First-principles data

[r2SCAN+rVV10, against HSE06's band edges] NdS2Tl (space group #166), H at an interstitial site (remark: 4f levels left out): depth of the donor charge transition level from the CBM = 1.33 eV, acceptor ionization energy ΔEA from the valence band edge = 0.83 eV, distance of the deepest charge transition level from the closer band edge = 0.83 eV
[r2SCAN+U] O5SbV (space group #9): calculated density = 5.51 g/cm3, energy above the lowest-energy combination of other phases = 37 meV per atom
[r2SCAN meta-GGA] C21Sc17Ta4Ti4 (space group #2) (remark: the magnetic order is undecided): highest magnetic moment on any atom = 0.06 μ_B, magnetization = 0.06 T, spin polarization ratio at the Fermi energy (absolute value) = 99 %
[r2SCAN meta-GGA] AlC2Nb4 (space group #194): shear elastic modulus = 120 GPa, Young's modulus E = 301 GPa
[r2SCAN+rVV10] AsInS4 (space group #82): E_f = -0.31 eV per atom
[HSE06 hybrid DFT] F48LaV15 (space group #148): calculated density = 3.39 g/cm3, energy above the lowest-energy combination of other phases = 19 meV per atom
[r2SCAN meta-GGA] C2Hf6N5 (space group #166), no spin: calculated density = 12.27 g/cm3, atomization energy per atom = 7.58 eV per atom, density of states at the Fermi level = 0.101 per eV per atom
[vdW-DF-cx] Ga2Se5 (space group #12): net magnetic moment μ = 0.00 μB per atom
[r2SCAN meta-GGA] chalcopyrite LiInSe2 (space group I-42d): shallow-donor binding energy in the hydrogenic effective-mass approximation = 55.75 meV, orbit radius of a donor electron in the hydrogenic model = 15.7 Å, static permittivity εs in the screened Coulomb potential of a point charge = 8.3
[r2SCAN meta-GGA] orthorhombic BaNb2O6 (space group #20), (0 1 0) surface plane: specific surface energy = 1.00 J/m2
[r2SCAN meta-GGA] AlCo5Si14Th4 (space group #79), He at an interstitial site: He binding energy (one added atom) = -0.32 eV, volume occupied by a single inserted He atom = 1.4 Å3, M_tot(host cell + one He atom) − M_tot(host cell) = 0.00 μ_B
[r2SCAN meta-GGA] Al4CoIr3Y4 (space group #6): shear elastic modulus = 42 GPa, Young's modulus E = 113 GPa
[HSE06 hybrid DFT] Se2Si (space group #164): calculated Eg^dir = 1.82 eV, calculated energy gap including spin-orbit interaction = 1.04 eV; vs expt.: Se2Si (phase not stated): band gap = 2.4 eV
[r2SCAN+rVV10] ZnSnBrF3 (space group R3m): atomic volume = 23.4 Å3/atom
[r2SCAN meta-GGA] Fe2Pd7 (space group #12), (3 1 1) surface plane: vacuum work function = 4.87 eV
[r2SCAN meta-GGA] CaCoSi (space group #62): calculated density = 4.21 g/cm3, energy above the lowest-energy combination of other phases = 156 meV per atom, atomization energy per atom = 4.16 eV per atom, density of states at the Fermi level = 0.62 per eV per atom
[r2SCAN meta-GGA] CMgSc2 (space group #194) (remark: the magnetic order is undecided): highest magnetic moment on any atom = 0.21 μ_B, magnetization = 0.04 T, spin polarization ratio at the Fermi energy (absolute value) = 9 %, min(E_non-FM) − EFM = 0.0 meV per magnetic atom
[r2SCAN meta-GGA] CoFe6Mn (space group #123): net magnetic moment μ = 0.00 μB per atom
[r2SCAN+rVV10] RbPrF4 (space group Pnma): atomic volume = 16.1 Å3/atom
[r2SCAN meta-GGA] B2O3 (space group #176): atomic volume = 11.6 Å3/atom; vs expt.: B2O3 (P3121): volume = 9.05 Å³/atom (diffraction)
[r2SCAN+rVV10] Cs2ScCuP2 (space group P-4m2): shear elastic modulus = 20 GPa, Young's modulus E = 48 GPa
[r2SCAN meta-GGA] InN6Re3 (space group #155): calculated VBM–CBM gap = 0.61 eV
[r2SCAN+rVV10] VO(AsO4)·3H2O (space group #81), (0 0 1) surface plane: semi-local DFT ionization potential (IP) = 8.03 eV, CBM depth below vacuum (semi-local functional) = 5.52 eV
[r2SCAN meta-GGA] CsHf6O11N (space group C2/c): E_f = -3.36 eV per atom
[r2SCAN+rVV10] CdIn4P4S (space group #160): calculated density = 4.75 g/cm3, energy above the lowest-energy combination of other phases = 8 meV per atom, atomization energy per atom = 3.35 eV per atom
[r2SCAN meta-GGA] Al4C13S7Zr16 (space group #156): E_f = -1.20 eV per atom
[DFT-LDA] CLa2Ni (space group #63): E_f = -0.07 eV per atom
[r2SCAN meta-GGA] AgBaF6 (space group #166) (remark: the magnetic order is undecided): highest magnetic moment on any atom = 0.46 μ_B, magnetization = 0.10 T, spin polarization ratio at the Fermi energy (absolute value) = 100 %, min(E_non-FM) − EFM = 1 meV per magnetic atom
[r2SCAN meta-GGA] BaGeO3 (space group #4): average surface energy γ_avg of the Wulff particle = 0.61 J/m2, percentage of total facet area from the dominant form in the equilibrium morphology = 46 %, equilibrium crystal shape (ECS) flatness = 1.72
[r2SCAN meta-GGA] Ge2K2O5 (space group #14): shear elastic modulus = 20 GPa, Young's modulus E = 50 GPa
[r2SCAN meta-GGA] Ca6Li2Mg3S12Zr (space group #12): static permittivity εs in the screened Coulomb potential of a point charge = 15.3
[r2SCAN+rVV10] Ba2CeN2 (space group #12): atomic volume = 25.2 Å3/atom